Relaxed structures from a DFT study of interstitial Na in CdTe (F-43m)

They can include metastable forms and reference structures, such as a clean host or a free molecule. Learned potentials proposed many of the starting structures, and made any amorphous part.

A periodic cell (Cd27NaTe27, charge +1), relaxed in r2SCAN+rVV10:
55
Lattice="9.7754 0 -9.7754 0 9.7754 -9.7754 9.7754 9.7754 0" pbc="T T T"
Cd 13.03 13.028 -19.547
Cd 16.302 16.302 -19.548
Te 11.405 11.394 -17.925
Te 14.664 14.652 -17.902
Te 17.924 17.915 -17.925
Cd 9.772 6.526 -16.299
Cd 13.03 9.783 -16.296
Cd 9.782 13.028 -16.3
Te 11.41 8.131 -14.671
Te 8.135 11.405 -14.674
Te 14.661 11.42 -14.66
Te 11.425 14.654 -14.665
Na 14.658 14.668 -14.659
Te 17.896 14.658 -14.663
Te 14.659 17.893 -14.669
Cd 9.778 9.783 -13.098
Cd 16.302 9.784 -13.025
Cd 19.545 13.032 -13.029
Cd 6.63 6.648 -12.921
Cd 12.918 12.929 -12.911
Te 11.412 4.871 -11.414
Te 14.671 8.131 -11.413
Te 4.88 11.404 -11.417
Te 17.924 11.396 -11.403
Te 8.139 14.663 -11.415
Te 14.664 14.659 -11.426
Te 11.405 17.915 -11.404
Te 8.218 8.208 -11.334
Te 11.343 11.332 -11.343
Cd 6.525 3.255 -9.781
Cd 3.253 6.528 -9.775
Cd 9.777 6.451 -9.775
Cd 6.455 9.78 -9.773
Cd 13.098 9.779 -9.776
Cd 9.776 13.095 -9.775
Te 11.334 8.204 -8.219
Te 8.205 11.333 -8.208
Te 8.138 4.872 -8.139
Te 4.88 8.132 -8.139
Te 14.67 11.407 -8.139
Te 11.411 14.663 -8.138
Cd 12.919 6.635 -6.637
Cd 6.635 12.922 -6.628
Cd 3.263 3.266 -6.513
Cd 6.516 6.519 -6.514
Cd 9.775 9.779 -6.456
Cd 16.301 9.774 -6.527
Te 4.888 4.883 -4.889
Te 8.139 8.131 -4.881
Te 11.412 11.406 -4.882
Cd 6.516 3.266 -3.261
Cd 3.262 6.519 -3.26
Cd 9.782 6.529 -3.251
Cd 13.026 9.774 -3.252
Cd 0.003 0.002 0

A periodic cell (Cd27NaTe27, charge +1), relaxed in r2SCAN+rVV10:
55
Lattice="9.7754 0 -9.7754 0 9.7754 -9.7754 9.7754 9.7754 0" pbc="T T T"
Te 11.437 11.439 -17.966
Te 14.683 14.679 -17.957
Te 17.972 17.963 -17.956
Te 14.724 11.49 -14.753
Te 11.396 8.107 -14.744
Te 8.185 11.427 -14.711
Te 11.427 14.692 -14.701
Te 17.974 14.67 -14.669
Te 14.704 17.931 -14.696
Cd 6.542 6.538 -13.073
Cd 3.311 9.791 -13.061
Cd 9.743 9.793 -13.063
Cd 6.558 13.04 -13.064
Cd 13.047 13.132 -13.051
Na 13.077 9.78 -13.039
Te 8.191 14.678 -11.462
Te 11.457 4.902 -11.431
Te 8.176 8.135 -11.435
Te 14.786 8.125 -11.388
Te 4.934 11.409 -11.441
Te 17.975 11.441 -11.433
Te 11.391 11.453 -11.381
Te 14.706 14.687 -11.427
Te 11.447 17.942 -11.439
Cd 6.561 3.295 -9.806
Cd 9.829 6.542 -9.81
Cd 3.298 6.56 -9.816
Cd 6.553 9.787 -9.824
Cd 13.094 9.796 -9.729
Cd 9.743 13.128 -9.727
Cd 6.632 16.25 -9.739
Te 8.196 4.907 -8.19
Te 11.448 8.149 -8.174
Te 4.934 8.155 -8.184
Te 8.182 11.39 -8.177
Te 14.726 11.431 -8.168
Te 11.477 14.672 -8.173
Cd 9.816 3.295 -6.556
Cd 6.575 6.54 -6.566
Cd 3.295 9.803 -6.614
Cd 6.632 13.132 -6.618
Cd 9.754 16.246 -6.619
Cd 6.553 0.018 -6.535
Cd 3.318 3.274 -6.525
Cd 13.075 6.546 -6.535
Cd 9.848 9.807 -6.545
Te 4.958 4.901 -4.929
Te 8.198 8.169 -4.946
Te 11.464 11.413 -4.915
Cd 0.078 3.274 -3.288
Cd 3.326 6.484 -3.287
Cd 9.817 6.57 -3.294
Cd 6.629 9.84 -3.325
Cd 0.058 0.036 -0.047
Cd 3.312 3.269 -0.049

A periodic cell (Cd27NaTe27, charge +1), relaxed in r2SCAN+rVV10:
55
Lattice="9.7754 0 -9.7754 0 9.7754 -9.7754 9.7754 9.7754 0" pbc="T T T"
Te 11.375 11.4 -17.944
Te 14.632 14.62 -17.936
Te 17.912 17.905 -17.935
Cd 13.034 16.267 -16.286
Cd 16.27 19.518 -16.29
Te 11.342 8.062 -14.744
Te 8.124 11.378 -14.689
Te 14.706 11.411 -14.725
Te 11.381 14.636 -14.682
Te 17.912 14.617 -14.652
Te 14.648 17.886 -14.67
Cd 9.697 9.747 -13.05
Na 13.019 9.728 -13.067
Cd 16.267 16.269 -13.05
Cd 6.49 12.99 -13.046
Cd 13.032 13.083 -13.046
Cd 9.781 16.28 -13.034
Cd 13.029 19.526 -13.039
Te 11.386 4.861 -11.414
Te 8.127 8.094 -11.418
Te 14.709 8.073 -11.353
Te 4.874 11.364 -11.414
Te 11.348 11.409 -11.377
Te 17.926 11.393 -11.391
Te 8.138 14.614 -11.441
Te 14.664 14.635 -11.401
Te 11.399 17.892 -11.413
Cd 9.761 6.494 -9.781
Cd 6.5 9.741 -9.804
Cd 16.287 13.021 -9.766
Cd 13.02 16.275 -9.794
Cd 9.782 19.526 -9.792
Cd 13.017 9.753 -9.714
Cd 9.695 13.059 -9.718
Cd 6.579 16.189 -9.722
Te 8.129 4.873 -8.153
Te 4.881 8.104 -8.169
Te 8.142 11.327 -8.158
Te 11.417 14.611 -8.161
Te 11.394 8.091 -8.146
Te 14.662 11.374 -8.148
Cd 3.243 9.765 -6.612
Cd 6.582 13.063 -6.603
Cd 9.698 16.186 -6.599
Cd 9.745 3.253 -6.529
Cd 6.5 6.504 -6.519
Cd 9.785 9.733 -6.513
Cd 13.022 12.983 -6.51
Te 4.882 4.844 -4.908
Te 8.143 8.102 -4.895
Te 11.394 11.356 -4.892
Cd 3.269 6.441 -3.263
Cd 6.588 9.766 -3.26
Cd 9.786 12.997 -3.266
Cd 3.243 3.232 -0.034

A periodic cell (Cd64NaTe64, charge +1), relaxed in r2SCAN+rVV10:
129
Lattice="-13.0339 0 13.0339 0 13.0339 13.0339 -13.0339 13.0339 0" pbc="T T T"
Cd -0.007 0.006 0.007
Cd -3.252 3.252 0.006
Cd -9.782 9.782 0.002
Cd -3.251 0.006 3.252
Cd -6.51 3.259 3.257
Cd -0.006 3.25 3.252
Cd -9.774 6.518 3.267
Cd -3.26 6.508 3.259
Cd -13.033 9.782 3.262
Cd -6.519 9.773 3.266
Cd -9.782 13.032 3.263
Te -4.891 4.888 4.889
Te -8.145 8.144 4.89
Te -11.402 11.4 4.891
Te -14.662 14.66 4.89
Cd -9.775 3.262 6.518
Cd -3.259 3.26 6.508
Cd -13.027 6.519 6.519
Cd -6.519 6.515 6.518
Cd -16.294 9.783 6.511
Cd -9.774 9.772 6.518
Cd -3.265 9.773 6.519
Cd -13.031 13.031 6.511
Cd -6.519 13.026 6.519
Cd -9.78 16.295 6.514
Te -8.148 4.886 8.144
Te -11.402 8.144 8.147
Te -4.891 8.144 8.144
Te -14.659 11.398 8.142
Te -8.147 11.401 8.146
Te -17.928 14.666 8.14
Te -11.396 14.659 8.141
Te -14.666 17.93 8.139
Cd -16.26 13.068 9.744
Cd -13.066 16.262 9.742
Cd -9.785 -0.001 9.785
Cd -13.035 3.26 9.783
Cd -6.519 3.265 9.772
Cd -16.297 6.513 9.783
Cd -9.774 6.516 9.773
Cd -3.265 6.519 9.773
Cd -13.027 9.773 9.773
Cd -6.518 9.773 9.773
Cd -9.774 13.026 9.774
Cd -3.262 13.032 9.781
Cd -6.513 16.296 9.78
Cd -19.424 9.913 9.903
Cd -9.907 19.426 9.909
Te -11.403 4.888 11.401
Te -14.659 8.141 11.397
Te -8.147 8.144 11.4
Te -11.403 11.399 11.402
Te -4.89 11.4 11.401
Te -21.185 14.667 11.398
Te -14.663 14.665 11.419
Te -8.141 14.659 11.396
Te -17.924 17.923 11.4
Te -14.666 21.185 11.397
Te -17.837 11.491 11.49
Te -11.491 17.836 11.491
Cd -9.784 3.261 13.033
Cd -19.543 6.512 13.029
Cd -13.032 6.509 13.031
Cd -6.519 6.519 13.025
Cd -9.773 9.773 13.026
Cd -3.261 9.782 13.031
Cd -13.027 13.028 13.026
Cd -6.511 13.031 13.03
Cd -16.299 16.301 13.028
Cd -16.261 9.743 13.066
Cd -19.583 13.068 13.067
Cd -9.741 16.262 13.066
Cd -13.066 19.584 13.066
Te -14.661 4.887 14.663
Te -17.929 8.141 14.668
Te -11.397 8.14 14.658
Te -21.184 11.398 14.668
Te -14.665 11.421 14.662
Te -8.142 11.398 14.658
Te -24.435 14.661 14.664
Te -17.908 14.665 14.665
Te -11.419 14.665 14.662
Te -4.89 14.66 14.661
Te -21.186 17.931 14.659
Te -14.664 17.909 14.664
Te -8.14 17.931 14.666
Te -17.929 21.184 14.659
Te -11.398 21.184 14.668
Te -14.663 24.434 14.663
Cd -9.783 6.511 16.296
Cd -13.069 9.742 16.256
Cd -6.511 9.781 16.292
Cd -16.3 13.028 16.3
Cd -9.744 13.066 16.259
Cd -19.585 16.262 16.261
Cd -13.028 16.3 16.299
Cd -16.262 19.583 16.262
Te -11.492 11.487 17.832
Te -17.837 17.836 17.837
Te -14.668 8.139 17.928
Te -17.924 11.4 17.924
Te -21.186 14.659 17.93
Te -14.664 14.665 17.907
Te -8.141 14.666 17.927
Te -24.44 17.913 17.918
Te -11.402 17.923 17.925
Te -14.661 21.184 17.929
Te -17.917 24.438 17.915
Te -21.181 21.181 17.954
Cd -9.906 9.907 19.419
Cd -19.422 19.424 19.424
Cd -6.507 13.032 19.541
Cd -26.063 19.544 19.542
Cd -13.066 13.066 19.58
Cd -16.261 16.262 19.584
Te -14.668 11.398 21.184
Te -17.931 14.659 21.186
Te -11.399 14.665 21.185
Te -14.661 17.931 21.186
Te -21.182 17.957 21.182
Te -24.408 21.181 21.179
Na -21.186 21.187 21.185
Te -17.954 21.183 21.181
Te -21.182 24.411 21.179
Cd -13.033 9.784 22.815
Te -14.665 14.66 24.437
Te -17.919 17.915 24.441
Te -21.18 21.183 24.408
Te -24.443 24.438 24.445

A periodic cell (Cd27NaTe27, net moment 1 μB), relaxed in HSE06:
55
Lattice="9.7754 0 -9.7754 0 9.7754 -9.7754 9.7754 9.7754 0" pbc="T T T"
Cd 13.03 13.028 -19.547
Cd 16.302 16.302 -19.548
Te 11.405 11.394 -17.925
Te 14.664 14.652 -17.902
Te 17.924 17.915 -17.925
Cd 9.772 6.526 -16.299
Cd 13.03 9.783 -16.296
Cd 9.782 13.028 -16.3
Te 11.41 8.131 -14.671
Te 8.135 11.405 -14.674
Te 14.661 11.42 -14.66
Te 11.425 14.654 -14.665
Na 14.658 14.668 -14.659
Te 17.896 14.658 -14.663
Te 14.659 17.893 -14.669
Cd 9.778 9.783 -13.098
Cd 16.302 9.784 -13.025
Cd 19.545 13.032 -13.029
Cd 6.63 6.648 -12.921
Cd 12.918 12.929 -12.911
Te 11.412 4.871 -11.414
Te 14.671 8.131 -11.413
Te 4.88 11.404 -11.417
Te 17.924 11.396 -11.403
Te 8.139 14.663 -11.415
Te 14.664 14.659 -11.426
Te 11.405 17.915 -11.404
Te 8.218 8.208 -11.334
Te 11.343 11.332 -11.343
Cd 6.525 3.255 -9.781
Cd 3.253 6.528 -9.775
Cd 9.777 6.451 -9.775
Cd 6.455 9.78 -9.773
Cd 13.098 9.779 -9.776
Cd 9.776 13.095 -9.775
Te 11.334 8.204 -8.219
Te 8.205 11.333 -8.208
Te 8.138 4.872 -8.139
Te 4.88 8.132 -8.139
Te 14.67 11.407 -8.139
Te 11.411 14.663 -8.138
Cd 12.919 6.635 -6.637
Cd 6.635 12.922 -6.628
Cd 3.263 3.266 -6.513
Cd 6.516 6.519 -6.514
Cd 9.775 9.779 -6.456
Cd 16.301 9.774 -6.527
Te 4.888 4.883 -4.889
Te 8.139 8.131 -4.881
Te 11.412 11.406 -4.882
Cd 6.516 3.266 -3.261
Cd 3.262 6.519 -3.26
Cd 9.782 6.529 -3.251
Cd 13.026 9.774 -3.252
Cd 0.003 0.002 0

A periodic cell (Cd27NaTe27, net moment 1 μB), relaxed in DD-RSH-CAM:
55
Lattice="9.7754 0 -9.7754 0 9.7754 -9.7754 9.7754 9.7754 0" pbc="T T T"
Cd 13.038 13.034 -19.539
Cd 16.298 16.294 -19.543
Te 11.406 11.397 -17.922
Te 14.667 14.656 -17.881
Te 17.922 17.914 -17.924
Cd 13.036 9.789 -16.289
Cd 9.79 13.034 -16.291
Cd 19.542 16.295 -16.296
Cd 16.296 19.543 -16.299
Te 11.413 8.129 -14.676
Te 8.133 11.408 -14.677
Te 14.662 11.44 -14.66
Te 11.446 14.657 -14.662
Na 14.659 14.665 -14.66
Te 17.877 14.66 -14.665
Te 14.66 17.877 -14.668
Cd 9.778 9.782 -13.099
Cd 16.294 9.788 -13.033
Cd 19.538 13.036 -13.036
Cd 9.785 16.296 -13.031
Cd 13.029 19.544 -13.032
Cd 6.642 6.656 -12.91
Cd 12.908 12.914 -12.902
Te 11.416 4.866 -11.418
Te 14.676 8.129 -11.414
Te 4.877 11.408 -11.42
Te 17.922 11.398 -11.406
Te 8.138 14.666 -11.416
Te 14.662 14.661 -11.447
Te 11.405 17.914 -11.405
Te 8.227 8.219 -11.325
Te 11.328 11.321 -11.328
Cd 9.777 6.449 -9.776
Cd 6.454 9.781 -9.773
Cd 13.1 9.779 -9.777
Cd 16.292 13.035 -9.789
Cd 9.775 13.096 -9.774
Cd 13.031 16.295 -9.781
Te 11.324 8.217 -8.229
Te 8.221 11.322 -8.222
Te 8.135 4.867 -8.136
Te 4.876 8.13 -8.136
Te 14.674 11.41 -8.136
Te 11.413 14.666 -8.137
Cd 12.908 6.645 -6.647
Cd 6.645 12.91 -6.639
Cd 3.263 3.267 -6.513
Cd 6.516 6.519 -6.512
Cd 9.775 9.779 -6.454
Te 4.887 4.883 -4.888
Te 8.137 8.13 -4.876
Te 11.414 11.41 -4.878
Cd 6.516 3.267 -3.261
Cd 3.263 6.519 -3.261
Cd 0.002 0.002 0

A periodic cell (Cd27NaTe27, charge +1), relaxed in HSE06:
55
Lattice="9.7754 0 -9.7754 0 9.7754 -9.7754 9.7754 9.7754 0" pbc="T T T"
Cd 13.03 13.028 -19.547
Cd 16.302 16.302 -19.548
Te 11.405 11.394 -17.925
Te 14.664 14.652 -17.902
Te 17.924 17.915 -17.925
Cd 9.772 6.526 -16.299
Cd 13.03 9.783 -16.296
Cd 9.782 13.028 -16.3
Te 11.41 8.131 -14.671
Te 8.135 11.405 -14.674
Te 14.661 11.42 -14.66
Te 11.425 14.654 -14.665
Na 14.658 14.668 -14.659
Te 17.896 14.658 -14.663
Te 14.659 17.893 -14.669
Cd 9.778 9.783 -13.098
Cd 16.302 9.784 -13.025
Cd 19.545 13.032 -13.029
Cd 6.63 6.648 -12.921
Cd 12.918 12.929 -12.911
Te 11.412 4.871 -11.414
Te 14.671 8.131 -11.413
Te 4.88 11.404 -11.417
Te 17.924 11.396 -11.403
Te 8.139 14.663 -11.415
Te 14.664 14.659 -11.426
Te 11.405 17.915 -11.404
Te 8.218 8.208 -11.334
Te 11.343 11.332 -11.343
Cd 6.525 3.255 -9.781
Cd 3.253 6.528 -9.775
Cd 9.777 6.451 -9.775
Cd 6.455 9.78 -9.773
Cd 13.098 9.779 -9.776
Cd 9.776 13.095 -9.775
Te 11.334 8.204 -8.219
Te 8.205 11.333 -8.208
Te 8.138 4.872 -8.139
Te 4.88 8.132 -8.139
Te 14.67 11.407 -8.139
Te 11.411 14.663 -8.138
Cd 12.919 6.635 -6.637
Cd 6.635 12.922 -6.628
Cd 3.263 3.266 -6.513
Cd 6.516 6.519 -6.514
Cd 9.775 9.779 -6.456
Cd 16.301 9.774 -6.527
Te 4.888 4.883 -4.889
Te 8.139 8.131 -4.881
Te 11.412 11.406 -4.882
Cd 6.516 3.266 -3.261
Cd 3.262 6.519 -3.26
Cd 9.782 6.529 -3.251
Cd 13.026 9.774 -3.252
Cd 0.003 0.002 0

A periodic cell (Cd27NaTe27, atomic moments summing to 0.6 μB), relaxed in HSE06:
55
Lattice="9.7754 0 -9.7754 0 9.7754 -9.7754 9.7754 9.7754 0" pbc="T T T"
Cd 13.03 13.028 -19.547
Cd 16.302 16.302 -19.548
Te 11.405 11.394 -17.925
Te 14.664 14.652 -17.902
Te 17.924 17.915 -17.925
Cd 9.772 6.526 -16.299
Cd 13.03 9.783 -16.296
Cd 9.782 13.028 -16.3
Te 11.41 8.131 -14.671
Te 8.135 11.405 -14.674
Te 14.661 11.42 -14.66
Te 11.425 14.654 -14.665
Na 14.658 14.668 -14.659
Te 17.896 14.658 -14.663
Te 14.659 17.893 -14.669
Cd 9.778 9.783 -13.098
Cd 16.302 9.784 -13.025
Cd 19.545 13.032 -13.029
Cd 6.63 6.648 -12.921
Cd 12.918 12.929 -12.911
Te 11.412 4.871 -11.414
Te 14.671 8.131 -11.413
Te 4.88 11.404 -11.417
Te 17.924 11.396 -11.403
Te 8.139 14.663 -11.415
Te 14.664 14.659 -11.426
Te 11.405 17.915 -11.404
Te 8.218 8.208 -11.334
Te 11.343 11.332 -11.343
Cd 6.525 3.255 -9.781
Cd 3.253 6.528 -9.775
Cd 9.777 6.451 -9.775
Cd 6.455 9.78 -9.773
Cd 13.098 9.779 -9.776
Cd 9.776 13.095 -9.775
Te 11.334 8.204 -8.219
Te 8.205 11.333 -8.208
Te 8.138 4.872 -8.139
Te 4.88 8.132 -8.139
Te 14.67 11.407 -8.139
Te 11.411 14.663 -8.138
Cd 12.919 6.635 -6.637
Cd 6.635 12.922 -6.628
Cd 3.263 3.266 -6.513
Cd 6.516 6.519 -6.514
Cd 9.775 9.779 -6.456
Cd 16.301 9.774 -6.527
Te 4.888 4.883 -4.889
Te 8.139 8.131 -4.881
Te 11.412 11.406 -4.882
Cd 6.516 3.266 -3.261
Cd 3.262 6.519 -3.26
Cd 9.782 6.529 -3.251
Cd 13.026 9.774 -3.252
Cd 0.003 0.002 0

A periodic cell (Cd27NaTe27, charge +1), relaxed in DD-RSH-CAM:
55
Lattice="9.7754 0 -9.7754 0 9.7754 -9.7754 9.7754 9.7754 0" pbc="T T T"
Cd 13.032 13.031 -19.544
Cd 16.299 16.298 -19.544
Te 11.406 11.396 -17.923
Te 14.663 14.654 -17.884
Te 17.922 17.913 -17.924
Cd 13.032 9.786 -16.294
Cd 9.785 13.03 -16.297
Cd 19.544 16.299 -16.297
Cd 16.299 19.546 -16.3
Te 11.414 8.128 -14.675
Te 8.134 11.407 -14.676
Te 14.661 11.438 -14.661
Te 11.444 14.655 -14.666
Na 14.66 14.665 -14.661
Te 17.88 14.658 -14.662
Te 14.66 17.876 -14.668
Cd 9.778 9.781 -13.101
Cd 16.298 9.786 -13.029
Cd 19.543 13.033 -13.031
Cd 9.784 16.301 -13.029
Cd 6.641 6.658 -12.91
Cd 12.909 12.92 -12.902
Te 11.416 4.867 -11.418
Te 14.675 8.127 -11.415
Te 4.878 11.407 -11.419
Te 17.923 11.397 -11.406
Te 8.137 14.665 -11.417
Te 14.665 14.66 -11.444
Te 11.406 17.914 -11.406
Te 8.225 8.217 -11.326
Te 11.333 11.325 -11.334
Cd 9.777 6.447 -9.777
Cd 3.254 6.525 -9.779
Cd 6.451 9.781 -9.774
Cd 13.102 9.779 -9.776
Cd 16.299 13.032 -9.784
Cd 9.775 13.098 -9.774
Te 11.326 8.213 -8.227
Te 8.214 11.325 -8.216
Te 8.135 4.868 -8.136
Te 4.878 8.129 -8.136
Te 14.673 11.409 -8.136
Te 11.414 14.665 -8.136
Cd 12.909 6.646 -6.646
Cd 6.644 12.915 -6.638
Cd 3.265 3.268 -6.51
Cd 6.514 6.517 -6.511
Cd 9.776 9.78 -6.452
Te 4.887 4.883 -4.888
Te 8.137 8.13 -4.878
Te 11.414 11.409 -4.879
Cd 6.513 3.268 -3.264
Cd 3.264 6.517 -3.262
Cd 13.028 9.772 -3.254
Cd 0.002 0.002 0

A periodic cell (Cd27NaTe27, atomic moments summing to 0.7 μB), relaxed in DD-RSH-CAM:
55
Lattice="9.7754 0 -9.7754 0 9.7754 -9.7754 9.7754 9.7754 0" pbc="T T T"
Cd 13.038 13.034 -19.54
Cd 16.297 16.294 -19.543
Te 11.406 11.398 -17.923
Te 14.667 14.656 -17.882
Te 17.922 17.914 -17.924
Cd 13.036 9.789 -16.29
Cd 9.79 13.034 -16.292
Cd 19.542 16.294 -16.296
Cd 16.296 19.543 -16.298
Te 11.413 8.128 -14.676
Te 8.133 11.408 -14.677
Te 14.662 11.439 -14.66
Te 11.445 14.657 -14.661
Na 14.66 14.665 -14.661
Te 17.879 14.66 -14.665
Te 14.659 17.878 -14.668
Cd 9.778 9.782 -13.099
Cd 16.294 9.788 -13.033
Cd 19.539 13.036 -13.037
Cd 9.785 16.296 -13.031
Cd 13.03 19.545 -13.033
Cd 6.641 6.656 -12.91
Cd 12.907 12.914 -12.901
Te 11.416 4.866 -11.418
Te 14.676 8.128 -11.414
Te 4.877 11.408 -11.42
Te 17.923 11.399 -11.406
Te 8.138 14.666 -11.416
Te 14.662 14.661 -11.446
Te 11.405 17.914 -11.406
Te 8.227 8.22 -11.325
Te 11.328 11.321 -11.328
Cd 9.777 6.449 -9.776
Cd 6.453 9.781 -9.773
Cd 13.1 9.779 -9.777
Cd 16.293 13.034 -9.789
Cd 9.775 13.097 -9.774
Cd 13.031 16.296 -9.781
Te 11.324 8.217 -8.229
Te 8.221 11.321 -8.222
Te 8.135 4.867 -8.136
Te 4.876 8.13 -8.137
Te 14.674 11.41 -8.136
Te 11.414 14.666 -8.136
Cd 12.907 6.645 -6.647
Cd 6.645 12.909 -6.639
Cd 3.263 3.267 -6.512
Cd 6.516 6.518 -6.512
Cd 9.776 9.78 -6.454
Te 4.887 4.883 -4.888
Te 8.138 8.13 -4.876
Te 11.415 11.41 -4.878
Cd 6.516 3.268 -3.261
Cd 3.263 6.519 -3.261
Cd 0.002 0.002 0
